Simulation summary

K2PdC2 [P-3m1], uniaxial strain ε = +1.5% along [0001] by PBEsol -> volume 23.7 Å³ per atom
BaSb2O6 (barium metaantimonate) [P-31m] by LDA -> mean electron effective mass 0.42 electron masses
CuRu3 [P-6m2], at the lattice parameters of MoRu3 by PBEsol -> resistivity from phonons at 300 K (in the basal plane) 10.62 μΩ cm, resistivity from phonons at 300 K (along c) 17.41 μΩ cm, electron-phonon coupling constant λ 0.410, electrons' mean free path at 300 K 6.232 nm
half-Heusler hafnium nickel stannide [F-43m] by PBE (remark: without LO-TO splitting) -> highest zone-center phonon frequency 221 cm⁻¹
LiBGeO4 [I-4], -0.8% equibiaxial strain in (001) by PET-OMat-S (machine-learned potential) -> volume 10.3 Å³ per atom [experimental value: unstrained LiBGeO4 (I-4): volume 9.99 Å³/atom (diffraction)]
Hf2N2S [P-3m1], at a pressure of 12 GPa by PET-OMAD-S (machine-learned potential) -> volume 13.1 Å³ per atom
RbN3 (rubidium azide) [P4/mmm], at a pressure of 12 GPa by PBEsol (remark: without LO-TO splitting) -> highest zone-center phonon frequency 2269 cm⁻¹ [experimental value: RbN3 (I4/mcm) at ambient pressure: highest zone-centre phonon 2008 cm⁻¹ (infrared)]
YTlSe2 [R-3m] by PET-OMAD-S (machine-learned potential) -> elastic constant C44 26.15 GPa, Poisson's ratio (Hill average) 0.268, longitudinal speed of sound in a polycrystal 3.298 km/s, transverse speed of sound in a polycrystal 1.856 km/s, elastic Debye temperature 203.0 K
L12-ordered AgAu3 by PET-OMAD-S (machine-learned potential) -> volume 16.8 Å³ per atom
B2 BePd [Pm-3m] by PBEsol -> bulk modulus 194 GPa
HfTiCN [P3m1] by r2SCAN -> density of states within about 0.2 eV of the Fermi level 0.345 states/eV per atom, mean Fermi velocity 4.506 10⁵ m/s, shear modulus (Hill average) 147.8 GPa, Young's modulus (Hill average) 371.2 GPa, elastic constant C11 498.4 GPa, elastic constant C12 158.2 GPa
geikielite (magnesium titanium trioxide) [R-3] by revPBE (remark: doubtful) -> hole mass (harmonic mean over directions) 2.554 m_e
CaAuBi [F-43m] by PET-OMAD-S (machine-learned potential) -> volume 26.7 Å³ per atom [experimental value: volume 26.80 Å³/atom (diffraction)]
chalcopyrite lithium indium ditelluride by PBEsol (remark: doubtful: differences from other cells or methods may come from unequal k-meshes, smearings or other settings) -> mean linear thermal expansion coefficient at 300 K 7.822 10⁻⁶/K, mean Grüneisen parameter at 300 K 0.506
RbF [Fm-3m], on the lattice of CsF by HSE06@PBE -> theoretical band gap 7.13 eV [experimental value: unstrained RbF (rock salt, Fm-3m): band gap 10.3 eV (mostly low-temperature values)]
LiAsO3 (lithium metaarsenate) [R-3c] by PBE -> mean electron effective mass 0.43 electron masses
Ta3Ru2Ti [P4/mmm] by r2SCAN -> bulk modulus 225 GPa
RuCuAl2 [P4/mmm] by PBEsol -> volume 13.0 Å³ per atom
Cd2TeSe [Cm] by PET-OMAD-S (machine-learned potential) -> shear modulus (Hill average) 13.74 GPa, Young's modulus (Hill average) 37.41 GPa, highest zone-centre vibration of the computed cell 173.7 cm⁻¹, energy of mixing from CdSe and CdTe in the P63mc structure 14.60 meV/atom, Poisson's ratio (Hill average) 0.361, longitudinal speed of sound in a polycrystal 3.315 km/s
SnAl2C2 [P-3m1] by r2SCAN -> formation energy 0.34 eV per atom
TiVC2 [P4/mmm] by PBEsol -> elastic constant C13 122.2 GPa, elastic constant C33 652.1 GPa, elastic constant C44 194.8 GPa, Drude plasma energy (mean over directions) 5.054 eV, Drude plasma energy (in the basal plane) 4.766 eV, Drude plasma energy (along c) 5.586 eV
TaMo3 [Cmmm] by PBE -> density of states within about 0.2 eV of the Fermi level 0.468 states/eV per atom, mean Fermi velocity 6.788 10⁵ m/s
CuCd [P4/mmm] by PBEsol -> elastic Debye temperature 231.8 K
rocksalt scandium monosulphide [Fm-3m] by r2SCAN -> density of states within about 0.2 eV of the Fermi level 0.515 states/eV per atom, mean Fermi velocity 7.506 10⁵ m/s, Drude plasma energy (mean over directions) 6.702 eV, resistivity times mean free path, ρλ (mean over directions) 8.651 10⁻¹⁶ Ω m²